When LiNaH4O2BrI [Pm] (at 4 GPa) is calculated with DFT (LDA) (remark: without LO-TO splitting), the highest-frequency Γ mode without LO–TO splitting is 3301 cm^-1.

When CuNiSb2 [P-3m1] (+2% biaxial strain in the (11-20) plane, other dimensions held) is calculated with DFT-PBEsol (remark: without LO-TO splitting), the highest-frequency Γ mode without LO–TO splitting is 213 cm^-1.

When RbMg4Sb3 [P4/mmm] (at 2 GPa) is calculated with PET-MAD-S 1.6+D3(BJ) (machine-learned potential) (remark: without LO-TO splitting), the highest-frequency Γ mode without LO–TO splitting is 290 cm^-1.

We ran PET-OMat-S (machine-learned potential) on PtLiH [P4/mmm] (remark: without LO-TO splitting) and found that its highest-frequency Γ mode without LO–TO splitting is 978 cm^-1.

When ScAcTeO6 [P312] (+1% uniaxial strain along [0001]) is calculated with DFT-r2SCAN (remark: without LO-TO splitting), the highest-frequency Γ mode without LO–TO splitting is 696 cm^-1.

When CsLiMnTe2 [I-4m2] (+0.8% biaxial strain in the (001) plane) is calculated with DFT-r2SCAN (remark: not the ground state; without LO-TO splitting), the highest-frequency Γ mode without LO–TO splitting is 307 cm^-1.

We ran DFT-PBEsol on indium orthovanadate [Cmcm] (-1.5% biaxial strain in the (100) plane) (remark: without LO-TO splitting) and found that its highest-frequency Γ mode without LO–TO splitting is 932 cm^-1. Measurements on unstrained InVO4 (Cmcm) find a highest zone-centre phonon of 918 cm⁻¹ (Raman).

We ran rVV10 on ordered PtS0.5Se1.5 [Cm] (remark: without LO-TO splitting) and found that its highest-frequency Γ mode without LO–TO splitting is 284 cm^-1.